DFT results

- (001) Sr3ZnIn surface (Cmcm), 5.6 Å thick film: PBEsol work function 2.79 eV
- TiNb3C2N2 (R3m), v_Ti⁰, 32 atoms per supercell, pure elements as reference: HSE06 (remark: doubtful: it includes the strain energy of another functional's geometry) defect formation energy 5.22 eV
- Sc3Ru2Au (P4/mmm), C_i⁰, 24 atoms per supercell, pure elements as reference: PBEsol defect formation energy 0.79 eV
- Mg2Ir2Ga (P4/mbm), Ga_Mg⁰, 40 atoms per supercell, pure elements as reference: r2SCAN defect formation energy 0.54 eV
- LuAlB2O6 (R-3), Cl_O, 1 out of 24: r2SCAN+D3(BJ) substitution energy 6.79 eV
- Ta2Si (I4/mcm): MS-PBEl density of states within about 0.4 eV of the Fermi level 0.576 states/eV per atom
- Ca2MgSi2O7 (P-42_1m), Au_Mg, 1 out of 4: PBEsol+D3(BJ) calculated widest gap near the Fermi level 2.950 eV, calculated gap between filled and empty levels 0.424 eV; vs expt.: undoped Ca2MgSi2O7 (P-421m): optical gap 7.0 eV (roughly, between 10 K and room temperature, from the excitation spectra of Eu²⁺)
- Ba3CrO5 (I4/mcm), v_Cr⁰, 36-atom supercell: r2SCAN mean outward shift of the defect site's first shell of neighbours 0.350 Å, largest shift of a host atom 0.432 Å
- Si2C3 (Cm), neutral C vacancy (site 2 of 6), 50-atom cell: HSE12 calculated gap between filled and empty levels 0.754 eV
- Hf5TiSn2Ge (Amm2): r2SCAN lattice constant a 3.795 Å, lattice constant b 12.99 Å, lattice constant c 7.487 Å, density 11.25 g/cm³, mean distance to the nearest neighbour 2.774 Å, mean distance from Ti to its 12 nearest neighbours 3.050 Å
- ordered Cs1.5K0.5In3 (I-4m2): r2SCANh+SOC calculated band gap 0.47 eV
- weberite-type Na2Te2O7: r2SCAN volume 12.4 Å³/atom
- ordered InAs0.75Sb0.25 (P-4m2), S_As (site 2 of 2), 1 out of 12: r2SCAN lattice constant a 4.445 Å, lattice constant c 12.26 Å, mean distance from the doped site to its 4 nearest neighbours 2.696 Å, change in volume per atom 0.170 %
- (11-20) ZrPd2O6 surface (P-31m), 5.1 Å thick film: PBEsol electron affinity 6.41 eV
- Mo2CrMn3 (R-3m): mBEEF density of states within about 0.4 eV of the Fermi level 1.200 states/eV per atom
- Hf2Zr2VSe10 (C2/m): optB88-vdW (remark: doubtful: it includes the strain energy of another functional's geometry) energy of formation -1.28 eV/atom
- (010) YGe2NbO6 surface (Amm2), 12.4 Å thick film: r2SCAN electron affinity 3.11 eV
- Cd4HgZnS6 (P3m1), neutral Cd interstitial, 36-atom cell, from the pure elements: r2SCAN+D3(BJ)-ATM defect formation energy 1.30 eV
- Cs2NaTiF6 (Fm-3m), (110) surface, 12.3 Å film: PBEsol work function 2.11 eV
- HfZrMo, (100) film, about 8 Å thick, with Ti for the outermost Zr: HISS work function 3.28 eV
- ScAgZnAl (F-43m): PBEsol bulk modulus 101 GPa
- (10-10) Y3Ag2Al surface (P-3m1), 13.1 Å thick film: PBEsol work function 3.06 eV
- tetragonal In2S3, Hg_In (site 2 of 3), 1 out of 16: r2SCAN lattice constant a 7.665 Å, lattice constant c 32.84 Å, mean distance from the doped site to its 4 nearest neighbours 2.543 Å, change in volume per atom 0.286 %
- La2AuSb4 (P-4m2), Sb_Au⁰, 28 atoms per supercell, pure elements as reference: PBEsol (remark: doubtful) defect formation energy 1.19 eV